compound & space group & case & functional & remark & result & experimental value \\
\hline
Co₃Ni₂Si₅ & P4/mmm, tetragonal & - & PET-OMat-S (machine-learned potential) & - & isotropic shear modulus μ (Hill approximation) 29.80 GPa; VRH-averaged elastic modulus E 85.00 GPa; single-crystal elastic constant C11 206.9 GPa; single-crystal elastic constant C12 195.0 GPa; single-crystal elastic constant C13 176.7 GPa; single-crystal elastic constant C33 214.7 GPa & - \\
AlGaP₂Se₄Te₄ & P1, triclinic & uniaxial strain ε = +0.5% along [100] & HISS & - & average electron effective mass 0.58 m0 & - \\
Cd₄O₈SiSn & P2/m, monoclinic & at p = 3 GPa & HSE06@PBE & - & calculated E_g^dir 2.360 eV & - \\
B₂Co₃V & P6/mmm, hexagonal & - & optB88-vdW & - & density of states N(E) averaged over approximately E_F ± 0.2 eV 0.819 states/eV per atom & - \\
TiMn4Al & F-43m & -4.5% biaxial strain in the (111) plane & rSCAN & - & density of states N(E) averaged over approximately E_F ± 0.2 eV 1.038 states/eV per atom; energy relative to the unstrained structure 58.04 meV/atom; half-trace of the in-plane stress tensor (compression negative) -18.08 GPa & - \\
Al₄Mg₄Ni₄Tb & I4/mmm, tetragonal & - & DFT-PBE & - & unit-cell parameter a 8.906 angstrom; length of lattice vector c 5.218 angstrom & - \\
Cd₅Se₇Zn₂ & R3m, rhombohedral & - & DFT-PBEsol & - & calculated band gap E_g 0.51 eV & - \\
In₂Ir & Fm3̄m, cubic & - & vdW-DF2 & - & bulk elastic modulus 76 GPa & - \\
Sn7Si4C3 & R3m & - & DFT-r2SCAN & - & calculated band gap E_g 0.00 eV & - \\
AgF₃Li₂ & P3̄m1, trigonal & at p = 6 GPa & LAK & - & average electron effective mass 1.18 m0 & - \\
MnCu3Zn4 & P4/mmm & - & WC & - & density of states N(E) averaged over approximately E_F ± 0.2 eV 0.346 states/eV per atom; spin polarisation near the Fermi level -18.69 %; largest single-site spin moment (m_max) 2.590 Bohr magnetons & - \\
C₂₆H₂₈N₄O₂ & P2₁/c, monoclinic & at p = 1 GPa & rVV10 & doubtful & volume strain ε_V -6.233 % & - \\
As₂CMn₆ & P3̄1m, trigonal & at p = 10 GPa & HSE03 & - & calculated band gap E_g 0.00 eV & - \\
Os₂SSb₂Te & P1̄, triclinic & - & DFT-PBEsol & - & cell volume per atom 20.3 A^3/atom & - \\
Hf₄SSe₉Zr & P3m1, trigonal & - & r2SCAN+D3(BJ)-ATM & - & cell volume per atom 25.2 A^3/atom & - \\
GeOTi₃ & Pm3̄m, cubic & - & optB88-vdW & - & density of states N(E) averaged over approximately E_F ± 0.2 eV 1.312 states/eV per atom; spin polarisation near the Fermi level 6.30 %; largest single-site spin moment (m_max) 0.500 Bohr magnetons & - \\
AlCuS₂ & Fdd2, orthorhombic & - & DFT-r2SCAN & - & median optical transition energy 6.863 eV & - \\
Ge₂Ni₂Ru₅Si₂ & P3m1, trigonal & at the lattice parameters of Co₅Ni₂Si₂Ge₂ & DFT-r2SCAN & - & density of states N(E) averaged over approximately E_F ± 0.4 eV 0.619 states/eV per atom & - \\
AgCrP₂S₆ & P2/c, monoclinic & uniaxial ε_[001] = +2.4%, ε_⊥ = 0 & rev-vdW-DF2 & not the ground state & average electron effective mass 1.50 m0 & - \\
Mg₃MnO₄ & Pmmm, orthorhombic & (010) plane strained biaxially by +1.6% & DFT-PBEsol & - & calculated band gap E_g 1.26 eV & - \\
Ba₃Bi₄In₂ & C2/m, monoclinic & uniaxial strain ε = +1% along [001] & DFT-PBEsol & - & density of states N(E) averaged over approximately E_F ± 0.2 eV 0.243 states/eV per atom; energy relative to the unstrained structure 0.156 meV/atom; uniaxial normal stress (compression negative) 0.233 GPa & - \\
C₇H₁₂Cl₆N₆O₆ & C2, monoclinic & at p = 1 GPa & r2SCAN+D4 & - & cell volume per atom 11.0 A^3/atom & C7H12Cl6N6O6 (C2) at ambient pressure: volume = 12.30 Å³/atom (295 K, diffraction) \\
Mn2AgSnS4 & I-42m & - & DFT-PBEsol & - & heat of formation -0.35 eV/atom & - \\
C₃Cr₂V₂ & C2/m, monoclinic & (001) plane strained biaxially by +1% & DFT-r2SCAN & - & cell volume per atom 9.9 A^3/atom & - \\
O₁₂Tl₆W & R3̄, rhombohedral & - & DFT-PBEsol & - & calculated band gap E_g 0.20 eV & - \\
S₂Sc₆Zn & P6̄2c, hexagonal & - & PET-OMat-S (machine-learned potential) & - & cell volume per atom 19.2 A^3/atom & - \\
Au₆Si & P4/mmm, tetragonal & - & DFT-r2SCAN & doubtful & density of states N(E) averaged over approximately E_F ± 0.2 eV 0.305 states/eV per atom & - \\
CO₂-III & - & - & PBEsol+D3 & - & cell volume per atom 13.4 A^3/atom & CO2 (Pa-3): volume = 14.82 Å³/atom (150 K, diffraction) \\
MoNb₁₀ & C2/m, monoclinic & at p = 8 GPa & r2SCAN+SOC & - & density of states N(E) averaged over approximately E_F ± 0.4 eV 1.203 states/eV per atom & - \\
Cd₄HgSe₂Te₃ & R3m, rhombohedral & uniaxial strain ε = +3.6% along [112̄0] & DFT-HSE06 & - & mean lateral strain ε_lat -1.204 % & - \\
Mg2ScNi9 & R-3m & - & PET-OMat-S (machine-learned potential) & - & single-crystal elastic constant C44 59.34 GPa; Poisson's ratio (Hill) 0.298; polycrystalline longitudinal sound velocity 5.890 km/s; polycrystalline shear wave velocity 3.157 km/s; Debye temperature from elastic constants 447.9 K & - \\
CaPtO3 & P63mc & - & DFT-HSE06 & - & calculated density 6.469 g/cc; mean distance to the closest neighbouring atom 2.047 angstrom; unit-cell parameter a 5.523 angstrom; length of lattice vector c 5.502 angstrom; ⟨d_NN⟩ (Pt site, 6-fold coordination) 2.005 angstrom & - \\